Calculated properties

crystal & symmetry & functional & result & expt. \\
\hline
V$_{2}$CoPd & P4/mmm & r²SCAN & mean Bader basin volume (V) 10.4 Å³; mean Bader basin volume (Co) 13.8 Å³; mean Bader basin volume (Pd) 17.1 Å³ & - \\
Rb2CaCuCl5 & Cmc21 & r²SCAN+rVV10 & quadrupole coupling size (Cu) 31.4 MHz; highest NQR line (Cu) 16.0 MHz & - \\
LiRuGa$_{2}$ & Fm-3m & r²SCAN & shear modulus 46.3 GPa; Young's modulus 124 GPa; Poisson ratio 0.34; density 7.61 g/cm³; hydrostatic bulk modulus 132 GPa; universal anisotropy index 6.2 & - \\
magnesium silicon phosphide & Pna2$_{1}$ & HSE & computed least direct gap 2.67 eV; computed band gap with spin-orbit coupling 2.54 eV & MgSiP2 (chalcopyrite, I-42d): band gap 2.34 eV (UV-vis-NIR transmittance) \\
Sn2SbTe4 & Cmmm & r²SCAN+rVV10 & unscreened plasma energy of free electrons 3.24 eV; least unscreened plasma energy over polarisations 2.79 eV; lowest plasmon 6.29 eV; sunlight absorbed by an opaque piece 43 %; daylight through a 10 nm film 12 %; width of hyperbolic range 0.01 eV & - \\
Y$_{2}$ZnPdO$_{6}$ & P2$_{1}$/c & r²SCAN shifted to the HSE06 gap & refractive index at long wavelengths 2.39; electronic permittivity 5.71; refractive index at 589 nm 2.53; birefringence at long wavelengths 0.065; birefringence at 589 nm 0.077; Abbe number 12 & - \\
C$_{24}$H$_{8}$ & Cmc2$_{1}$ & r²SCAN+rVV10 & nearest neighbours (C–H) 1.09 Å; nearest neighbours (C–C) 1.22 Å & - \\
VCrRuSi & F-43m & r²SCAN & site moments (V) -0.78 μB; site moments (Cr) 1.55 μB; site moments (Ru) 0.20 μB & - \\
K$_{6}$SrBr$_{8}$ & Fm-3m & r²SCAN+rVV10 & volume 37.2 Å³/atom & - \\
ordered Pd$_{8}$Sb$_{0.5}$P$_{2.5}$ & P-1 & r²SCAN & resistivity times mean free path along worst axis 30.0 ×10⁻¹⁶ Ω m² & - \\
C19H13ClN2O2 & P-1 & r²SCAN+rVV10 & formation energy -0.07 eV/atom & - \\
Li4Fe3GaO8 & R-3m & r²SCAN+U & volume 9.1 Å³/atom & - \\